With PET-OMat-S (machine-learned potential), we obtain for Ca2TiMnO6 (P4/mmm, #123) (remark: not the ground state; without LO-TO splitting) an ω_max(Γ) of 722 cm-1. With LDA, we obtain for 3R-AgScO2 a computed E_g of 2.07 eV. Experiment gives it an optical gap of 3.8 eV (powder, diffuse reflectance). With PET-MAD-S 1.6 (machine-learned potential), we obtain for ordered AgAl0.5Ga0.5S2 (I-4, #82) (remark: without LO-TO splitting) an ω_max(Γ) of 419 cm-1. Calculations on ordered Cd0.5Zn0.5O (Pmn21, #31) with PBE0@PBE yield a computed minimum direct band gap of 2.173 eV.